First-principles data

PET-OMat-S (machine-learned potential) predicts that Hf2MnCo3 (P63/mmc) (remark: not the ground state) has a VRH shear modulus G of 67.93 GPa, an E$_{Hill}$ of 178.5 GPa, a C11 of 265.3 GPa, a C12 of 103.8 GPa, a C13 of 106.6 GPa and a C33 of 271.4 GPa.
B3LYP predicts that BePbHgSe3 (Cm) has a theoretical E$_{gap}$ of 2.13 eV.
rev-vdW-DF2 predicts that Sn$_{2}$As$_{2}$Se$_{5}$ (P$\bar{3}$m1) (remark: doubtful: the gap is so narrow that the bands may be crossed or inverted) has a theoretical smallest direct gap of 0.201 eV.
HSE predicts that CaNb$_{2}$O$_{6}$ (C2/m) has a theoretical E$_{gap}$ of 5.27 eV.
GGA-PBEsol gives FeS2I (C2/m) (remark: doubtful) an E$_{form}$ of -0.28 eV per atom.
rVV10 predicts that Sn$_{4}$AtI$_{7}$ (Cm) (with the lattice vectors of Pb$_{4}$AtI$_{7}$) has a harmonic mean of the directional hole effective masses of 0.689 m0.
GGA-PBEsol predicts that Zn$_{3}$Lu$_{4}$Ga (P4/mmm) has an electronic DOS in a window of about ±0.2 eV centered on the Fermi energy of 0.684 states/eV per atom.
r²SCAN gives BeCu4S5 (R3m) (-1% biaxial strain in the (11-20) plane) an electronic DOS in a window of about ±0.2 eV centered on the Fermi energy of 0.636 states/eV per atom, a strain energy of 1.653 meV atom⁻¹ and an average of the two in-plane principal stresses (tension taken as positive) of -1.347 GPa.
r²SCAN gives MgInF$_{5}$ (C2/c) (remark: doubtful) a harmonic mean of the directional hole effective masses of 3.794 m0.
GGA-PBEsol gives NiCu$_{4}$Al$_{2}$ (R$\bar{3}$m) a calculated density of 7.180 g/cm^3, an avg. NN distance r$_{NN}$ of 2.493 Å, a cell parameter a of 2.644 Å, a c-axis length of 42.03 Å and a mean distance between the nickel site and the 12 closest atoms of 2.556 Å.
HSE06+D3 gives WS$_{2}$ (P$\bar{6}$m2) (external pressure of 1 GPa) a volumetric change of -2.637 %.
r²SCAN predicts that SbAl$_{6}$P$_{7}$ (R3m) has an electronic DOS in a window of about ±0.4 eV centered on the Fermi energy of 0.206 states/eV per atom.
r²SCAN gives Sc4Au3Cu (P4/mmm) (+0.75% biaxial strain in the (001) plane) an electronic DOS in a window of about ±0.2 eV centered on the Fermi energy of 0.644 states/eV per atom and an average of the two in-plane principal stresses (tension taken as positive) of 1.198 GPa.
HSE gives Zn2LaBiO6 (R-3) a theoretical smallest direct gap of 3.476 eV.
WC predicts that CuCo$_{2}$Sn$_{2}$ (Pmma) (+1.6% (100) biaxial strain) has a magnetic moment per atom of 0.11 μB/atom.
GGA-PBEsol gives CuGa$_{4}$MnSe$_{8}$ (R3m) (+4.5% (0001) biaxial strain, out-of-plane dimension fixed) a magnetic moment per atom of 0.27 μB/atom.
MS-PBEl predicts that tetragonal CHN (I4mm) (external pressure of 1 GPa) (remark: doubtful) has a harmonic mean of the directional hole effective masses of 2.647 m0.
r²SCAN gives V$_{2}$Al$_{5}$Fe (Cmmm) (external pressure of 2.5 GPa) a theoretical E$_{gap}$ of 0.00 eV.
BEEF-vdW predicts that La$_{2}$HfRh$_{4}$Pb$_{3}$ (P$\bar{4}$m2) has an electronic DOS in a window of about ±0.2 eV centered on the Fermi energy of 0.709 states/eV per atom.
GGA-PBEsol gives FeIrNi$_{6}$ (P4/mmm) an electronic DOS in a window of about ±0.2 eV centered on the Fermi energy of 1.476 states/eV per atom, an electron spin polarization in an energy window around E$_{F}$ of -46.43 %, a max. atomic spin moment m$_{s}$ of 2.869 μB, an orbital magnetic moment μ$_{L}$ of the most magnetic species of 0.044 μB, a VRH shear modulus G of 100.2 GPa and an E$_{Hill}$ of 263.1 GPa.
HSE06+D3(BJ) predicts that C6H8N2O2 (P21/c) (at 1.5 GPa) has a theoretical E$_{gap}$ of 3.12 eV.
revPBE0 gives In$_{5}$P$_{2}$As$_{3}$ (I$\bar{4}$m2) (+1.6% (110) biaxial strain) (remark: doubtful: the k-mesh, or the interpolation on it, may be too coarse) a theoretical smallest direct gap of 1.204 eV. As measured, In5P2As3 (alloy, F-43m) has a band gap of 0.79 eV (film, 77 K, photoluminescence).
HSE predicts that WNi$_{3}$ (Pm$\bar{3}$n) has an E$_{form}$ of 0.05 eV per atom.
SCAN predicts that WNi$_{7}$ (P$\bar{6}$m2) has an electronic DOS in a window of about ±0.2 eV centered on the Fermi energy of 0.939 states/eV per atom.